DFT results

Crystal & Symmetry & Case & Theory & Remark & Result & measured \\
\hline
L21 AlFe$_2$Ta & - & - & GGA-PBEsol & without LO-TO splitting & highest phonon wavenumber at q = 0 (without LO–TO splitting) 346 cm^-1 & - \\
CaAu2Ge2 & I4/mmm & - & GGA-PBEsol & - & volume 20.1 Å³/atom & volume = 20.08 Å³/atom (diffraction) \\
tetragonal Cu$_2$AuSiS$_4$ & I$\bar{4}$2m & - & GGA-PBEsol & - & ΔE$_f$ -0.37 eV atom⁻¹ & - \\
WIn2AsO8 & Cmmm & - & GGA-PBEsol & - & theoretical band gap 0.00 eV & - \\
trigonal Ga$_2$In$_2$As$_3$Sb & P3m1 & external pressure of 1.5 GPa & r²SCAN & - & (V − V$_0$)/V$_0$ -2.478 % & - \\
tetragonal AlGa$_2$HgBa & I$\bar{4}$m2 & constrained to the BaZnGa$_2$Al lattice & r²SCAN & - & minimum optical phonon frequency ω$_{min}$ at the Γ point (imaginary modes negative) 58.99 cm^-1 & - \\
tetragonal VGdO$_4$ & I4$_1$/a & - & HSE06 & - & minimum optical phonon frequency ω$_{min}$ at the Γ point (imaginary modes negative) 112.0 cm^-1 & - \\
tetragonal SnAg$_2$MgSe$_4$ & I$\bar{4}$2m & - & TPSS & doubtful: it includes the strain energy of another functional's geometry & ΔE$_f$ -0.48 eV atom⁻¹ & - \\
trigonal AlGaSeS & P3m1 & - & MACE-MPA-0+D3(BJ) (machine-learned potential) & - & maximum phonon frequency at Γ (simulation cell) 421.4 cm^-1 & - \\
tetragonal Ca$_4$S$_3$Se & P4/mmm & - & LDA & - & volume 22.6 Å³/atom & - \\
monoclinic In$_2$Sb$_2$Te$_3$SSe$_2$ & Pm & - & SCAN+rVV10 & - & volume 32.1 Å³/atom & - \\
orthorhombic CSi$_{11}$ & Pmm2 & - & GGA-PBEsol & - & modulus of rigidity (Hill average) 65.33 GPa; VRH-averaged elastic modulus E 161.3 GPa; Voigt-Reuss-Hill Poisson ratio ν$_{VRH}$ 0.234; Vickers hardness H$_V$ from an empirical formula 9.865 GPa; polycrystalline longitudinal elastic wave velocity v$_l$ 8.764 km s⁻¹; polycrystalline transverse sound velocity 5.164 km s⁻¹ & - \\
orthorhombic In$_2$AuAg & Amm2 & - & r2SCAN+SOC & - & theoretical band gap 0.00 eV & - \\
cubic RhScLiP & F$\bar{4}$3m & - & HSE06 & - & theoretical band gap 1.20 eV & - \\
monoclinic SnCdPb$_2$Se$_4$ & P2/m & - & r²SCAN & - & ΔE$_f$ -0.59 eV atom⁻¹ & - \\
BaSr3Mg2P4 & Cm & - & r²SCAN & - & harmonic average of the effective mass of holes over crystal directions 0.605 m_e; maximum phonon frequency at Γ (simulation cell) 316.7 cm^-1 & - \\
BaAg2SiSTe3 & Cm & - & GGA-PBEsol & doubtful & CBM effective mass 0.45 m_e & - \\
orthorhombic Sn$_2$ZrC$_3$ & Imm2 & - & GGA-PBEsol & - & volume 16.1 Å³/atom & - \\
hexagonal Zn$_6$HfSc$_2$ & P6/mmm & - & WC & - & electronic density of states near the Fermi level (within about 0.2 eV) 0.741 states/eV per atom & - \\
TiZrSeTe3 & P3m1 & on the lattice of TiMoSeTe3 & LDA & - & electronic density of states near the Fermi level (within about 0.2 eV) 0.868 states/eV per atom & - \\
Li4BaSb2 & R-3m & - & r²SCAN & - & volume 24.8 Å³/atom & - \\
In2AsSb & P3m1 & - & GGA-PBEsol & - & density ρ 5.637 g/cm³; mean nearest-neighbour distance 2.688 Å; lattice parameter along the a axis 4.450 Å; length of lattice vector c 7.324 Å; In-site bond length averaged over the 4 nearest neighbours 2.734 Å & - \\
monoclinic ZrGaInZnN$_4$ & Pm & - & HSE06 & - & theoretical smallest valence-to-conduction band gap at the same k-point 1.607 eV; modulus of rigidity (Hill average) 58.76 GPa; VRH-averaged elastic modulus E 156.1 GPa; Voigt-Reuss-Hill Poisson ratio ν$_{VRH}$ 0.329; polycrystalline longitudinal elastic wave velocity v$_l$ 6.154 km s⁻¹; polycrystalline transverse sound velocity 3.110 km s⁻¹ & - \\
C54 TiGe$_2$ & - & biaxial ε$_∥$ = +1%, (100) plane & GGA-PBEsol & without LO-TO splitting & highest phonon wavenumber at q = 0 (without LO–TO splitting) 301 cm^-1 & - \\
orthorhombic KRbH$_2$I$_4$ & I222 & - & HISS & - & theoretical smallest valence-to-conduction band gap at the same k-point 5.085 eV; harmonic average of the effective mass of holes over crystal directions 0.865 m_e; modulus of rigidity (Hill average) 4.91 GPa; VRH-averaged elastic modulus E 12.52 GPa; Voigt-Reuss-Hill Poisson ratio ν$_{VRH}$ 0.276; polycrystalline longitudinal elastic wave velocity v$_l$ 2.112 km s⁻¹ & - \\
hexagonal Sc$_2$RbCsO$_4$ & P$\bar{6}$m2 & - & AM05 & - & CBM effective mass 0.48 m_e & - \\
tetragonal LiBSe$_2$ & I$\bar{4}$2d & external pressure of 1.5 GPa & LDA & - & volume 16.9 Å³/atom & - \\
PbCrF6 & R-3 & - & GGA-PBEsol & - & compression modulus 10 GPa & - \\
ZrTaWMo & Pm & - & GGA-PBEsol & - & compression modulus 202 GPa & - \\
tetragonal AlSc$_3$N$_4$ & I4/mmm & biaxial ε$_∥$ = +0.5%, (001) plane & mBEEF & - & volume 10.9 Å³/atom & - \\
Bi4O4TeS & Cmmm & - & r²SCAN & - & ΔE$_f$ -0.98 eV atom⁻¹ & - \\
orthorhombic Cd$_3$STe$_2$ & Imm2 & biaxial ε$_∥$ = -3%, (001) plane & r²SCAN & - & ΔE vs. the undeformed cell 7.992 meV/atom; avg. in-plane stress (+ = tension) -1.385 GPa & - \\